Simulation summary

- GdIn in P4/mmm: r²SCAN ΔE_f -0.61 eV/atom
- monoclinic PClF2 in P21/c, monoclinic: r2SCAN+D4 magnetization M 0.00 μB per atom
- orthorhombic MoS2Cl3 in Immm, orthorhombic: PBE magnetization M 0.00 μB per atom
- triclinic RbSbOF4 in P-1, triclinic: r²SCAN D_calc 4.35 g/cm3, cohesive energy 3.93 eV/atom
- RbLiMoO4 in P63: an optimally tuned hybrid (PBE-based) tuned fraction of short-range exact exchange 28.9 %, Wannier spread Ω of the orbital used for tuning 3.18 Å²
- monoclinic Na5Mn5P4N in C2/m, monoclinic, transition: Néel: r2SCAN linear response mean-field T_N from linear-response exchange constants 1504 K, paramagnetic Curie temperature θ_p from linear-response theory -3155 K, linear-response magnon bandwidth W 185 meV
- monoclinic TcAl4 in Cm, monoclinic: r²SCAN K 135 GPa, G 80 GPa, elastic modulus (E) 201 GPa
- monoclinic MnCrO4 in P21/c, monoclinic: r²SCAN mean atomic volume 9.3 A^3/atom; vs observed: MnCrO4 (Cmcm): volume 12.84 Å³/atom (298 K, diffraction)
- Rb2LiAlF6 in P-3m1: HSE06 computed min. direct gap 9.11 eV, D_calc 3.47 g/cm3
- tetragonal Li2PbTiO4 in I-42m, tetragonal: r²SCAN magnetization M 0.00 μB per atom
- monoclinic KMgBr3 in Pm, monoclinic: r²SCAN mean atomic volume 33.8 A^3/atom
- monoclinic Ac3BiSe3 in C2, monoclinic: r2SCAN+rVV10 D_calc 8.51 g/cm3, cohesive energy 5.23 eV/atom
- rhombohedral Mg2HfTiO6 in R3, rhombohedral: r²SCAN computed min. direct gap 4.29 eV
- rhombohedral AgBe3AlO5 in R3m, rhombohedral: r²SCAN mean atomic volume 8.4 A^3/atom
- cubic ZrAl3: PBE magnetization M 0.00 μB per atom
- Tl2Lu3AsTe4 in R-3m: r2SCAN+rVV10 magnetization M 0.00 μB per atom